[PBEsol] MnBiO4 (space group I41/amd), spins up-up-down-down: highest spin moment of any atom = 1.614 μB, ΔE vs. the calculation with initially parallel spins = 3.423 meV per Mn atom
[HSE06] Na2AgAuSe2 (space group P-6m2): mean atomic volume = 23.1 Å^3/atom
[r2SCAN+D4] LiSe2 (space group Pa-3): mean atomic volume = 21.3 Å^3/atom
[PET-MAD-S 1.6 (machine-learned potential)] AuAlSnSe4 (space group I-4): formation energy per atom = -0.51 eV per atom
[r2SCAN] Ga3Al2SbN3As3 (space group P31m): formation energy per atom = -0.08 eV per atom
[r2SCAN] As3Al5N7P (space group P3m1), on the lattice of In3Al5N7P: mean density of states in a window of roughly ±0.4 eV centred on EF = 0.137 states/eV per atom
[GW (G0W0@PBEsol)] Co (space group Fm-3m): mean density of states in a window of roughly ±0.2 eV centred on EF = 1.122 states/eV per atom, DOS spin polarization near EF = -70.71 %
[r2SCAN-L] LuBiO4 (space group P21/c): me* = 0.35 mₑ
[r2SCAN] Mn2CrGeS6 (space group R3), +4.5% uniaxial strain along [0001], other dimensions held: mean density of states in a window of roughly ±0.2 eV centred on EF = 0.190 states/eV per atom, DOS spin polarization near EF = 63.42 %, highest spin moment of any atom = 3.650 μB
[r2SCAN] Hf8Pt (space group I4/mmm): ρ = 14.30 g cm⁻³, average nearest-neighbour interatomic distance = 2.953 angstrom, lattice parameter along the a axis = 10.69 angstrom, lattice parameter c = 3.300 angstrom, average nearest-neighbor distance at the 14-coordinate Hf site = 3.217 angstrom
[LDA] YAu4Ag2 (space group I4/mmm): formation energy per atom = -0.39 eV per atom
[HSE06] GaBPAs (space group R3m), +2.4% biaxial strain in the (0001) plane: lattice parameter along the a axis = 3.697 angstrom, lattice parameter c = 17.79 angstrom, ρ = 4.409 g cm⁻³, average nearest-neighbour interatomic distance = 2.113 angstrom, shortest bond length from P to its first coordination sphere = 1.956 angstrom, longest P–X distance (X = first-shell neighbor) = 1.956 angstrom
[vdW-DF-cx] K2NaLaF6 (space group P4/mbm) (remark: doubtful: it includes the strain energy of another functional's geometry): formation energy per atom = -3.31 eV per atom
[HSE06] NbCo4Ge3 (space group I4/mmm) (remark: doubtful: it relaxed to a cell whose proportions differ from the given one's by over 8%): net magnetic moment μ = 0.60 μB per atom
[MACE-MPA-0 (machine-learned potential)] FeCo5Mg2 (space group I4/mmm): B0 = 128 GPa
[r2SCAN-L] BaRuPtO6 (space group P-31c): net magnetic moment μ = 0.22 μB per atom
[v2-sregTM] VNi (space group P4/mmm): mean density of states in a window of roughly ±0.2 eV centred on EF = 0.912 states/eV per atom, average band velocity magnitude at EF = 3.650 10⁵ m/s
[PET-MAD-S 1.6 (machine-learned potential)] α-NbO2, at 3 GPa: mean atomic volume = 11.6 Å^3/atom; vs observed: NbO2 (I41/a) at ambient pressure: volume 11.71 Å³/atom (diffraction)
[PET-OMat-S (machine-learned potential)] Al3NbMo4 (space group P4/mmm): formation energy per atom = -0.04 eV per atom
[HSE06] ordered Zn0.5Cd0.5H2F4 (space group F222): theoretical smallest direct gap = 7.199 eV
[r2SCAN] Mg3BN3 (space group P63/mmc): elastic stiffness c33 = 244.6 GPa, elastic stiffness c44 = 30.49 GPa, Voigt-Reuss-Hill Poisson ratio ν_VRH = 0.330, speed of sound (longitudinal, polycrystalline) = 8.320 km/s, transverse elastic wave velocity in the polycrystal = 4.191 km/s, Debye temperature from elastic constants = 605.7 K
[PBEsol] Hf5ZrAlAs2 (space group Amm2): formation energy per atom = -0.66 eV per atom
[WC] HgInSb (space group C2/m): mean density of states in a window of roughly ±0.2 eV centred on EF = 0.356 states/eV per atom
[PET-OMAD-S (machine-learned potential)] Au2AgCu2Zn2 (space group C2/m): B0 = 133 GPa
[r2SCAN] CdPb5S2Se4 (space group P1), on the lattice of CdHg5S2Se4: theoretical band gap = 0.60 eV
[PBEsol] Hf4CrFe3 (space group P4/mmm): mean atomic volume = 15.3 Å^3/atom
[HSE06] Ba4BiO6 (space group R-3c): elastic stiffness c33 = 170.1 GPa, elastic stiffness c44 = 31.91 GPa, Voigt-Reuss-Hill Poisson ratio ν_VRH = 0.310, speed of sound (longitudinal, polycrystalline) = 4.194 km/s, transverse elastic wave velocity in the polycrystal = 2.202 km/s, Debye temperature from elastic constants = 274.7 K
[r2SCAN] LiNbSe3 (space group R-3): theoretical band gap = 0.84 eV
[HSE06] ordered Mg0.5Hg0.5S0.75Se0.25 (space group R3m) (remark: doubtful: it includes the strain energy of another functional's geometry): formation energy per atom = -0.85 eV per atom
[HSE06+D3] C4H5N3O5 (space group P-1), +1.5% biaxial strain in the (001) plane: mean atomic volume = 9.8 Å^3/atom; vs observed: unstrained C4H5N3O5 (P-1): volume 9.84 Å³/atom (170 K, diffraction)
[MACE-MPA-0 (machine-learned potential)] MgTiF6 (space group Fm-3m): G_Hill = 37.14 GPa, polycrystalline Young's modulus (Hill) = 95.37 GPa, elastic stiffness c11 = 170.6 GPa, elastic stiffness c12 = 24.98 GPa, elastic stiffness c44 = 22.82 GPa, Voigt-Reuss-Hill Poisson ratio ν_VRH = 0.284
[r2SCAN] CaRhO6Br (space group P312), +2.4% biaxial strain in the (0001) plane: strain energy = 13.17 meV per atom, mean in-plane stress σ∥ (positive = tensile) = 7.070 GPa